Simulation summary

Task: estimate the LDA result for KBOS in P-6.
Answer: calculated lowest direct bandgap 3.07 eV

Q: What does PBEsol, quasi-harmonic to first order give for MoAl5 in P6_322, No. 182?
A: The average linear thermal expansion coefficient at 300 K (PBEsol) is 10.7 ×10⁻⁶ K⁻¹, the mean linear CTE (300–1000 K, PBEsol) is 11.7 ×10⁻⁶ K⁻¹, the average Grüneisen parameter at 300 K (PBEsol) is 1.64 and the isochoric thermal pressure coefficient at 300 K calculated with the PBEsol functional is 3.95 MPa/K.

Task: estimate the r2SCAN result for BiSbSe2S in Pnma, No. 62.
Answer: ε_inf 13.27

Q: What does r2SCAN give for RbTiF5 in C2/m, No. 12?
A: The V/N is 15.5 Å³ per atom.

Q: What does DD-r²SCANH with spin-orbit coupling give for Zn3WN4 in I-42m?
A: The bandgap difference (lowest direct − fundamental, DD-r2SCANH) is 0.12 eV.

Task: estimate the r²SCAN+rVV10 result for K3AuS3 in Immm, No. 71.
Answer: net magnetic moment μ 0.00 μ_B/atom

Q: What does G0W0@r²SCAN give for α-LiMgP?
A: The calculated Eg^dir (G0W0+SOC) is 3.86 eV and the calculated offset of the smallest direct gap above the band gap in G0W0 with SOC is 1.13 eV.

In experiments on NiTe (P63/mmc), the cohesive energy is 660 kJ/mol (heats of formation). In experiments on NiTe (imgreite, P63/mmc), the density is 8.47 g/cm³ (calculated from X-ray cell).
Q: What does r²SCAN+rVV10 give for nickel monotelluride in R-3m, No. 166?
A: The density ρ is 7.84 g/cc, the decomposition energy (negative if stable) is 63 meV/atom, the cohesive energy (E_coh) is 3.85 eV per atom and the N(EF) is 0.51 per eV per atom.

Task: estimate the r²SCAN+rVV10 result for D022 hafnium trialuminide in I4/mmm, No. 139.
Answer: formation energy per atom -0.42 eV per atom

Q: What does r²SCAN+rVV10 with independent particles and HSE06's gap give for Cs2AgI5 in Pm?
A: The independent-particle electronic dielectric constant is 5.69, the spread in the absorption edge across light polarizations is 1.79 eV, the photovoltaic efficiency limit for an absorber thickness of 500 nm is 22.4 % and the α(589 nm) is 44.49 per μm.

Experiment gives ThGeTe (tetragonal) a density of 8.97 g/cm³ (powder, X-ray density).
Task: estimate the r2SCAN result for ThGeTe in I4/mmm, No. 139.
Answer: density ρ 8.71 g/cc, cohesive energy (E_coh) 5.16 eV per atom and N(EF) 0.20 per eV per atom

Task: estimate the r2SCAN result for NaMg2Pd2Pt in P-3m1.
Answer: formation energy per atom -0.52 eV per atom

Task: estimate the r2SCAN result for NbNiSi in Pnma.
Answer: V/N 13.4 Å³ per atom

Task: estimate the r2SCAN result for CsCo2P2 in I4/mmm, No. 139.
Answer: density ρ 5.24 g/cc, decomposition energy (negative if stable) -71 meV/atom, cohesive energy (E_coh) 3.95 eV per atom and N(EF) 0.38 per eV per atom

Task: estimate the HSE06 result for CsK2As7P4 in P2_1/c, No. 14.
Answer: calculated band gap Eg 2.08 eV

Measurements on Sn2P2Se6 (P21/c) find a volume of 25.23 Å³/atom (diffraction).
Q: What does HSE06+D3 give for tin hexaselenohypodiphosphate in R-3, No. 148?
A: The V/N is 25.8 Å³ per atom.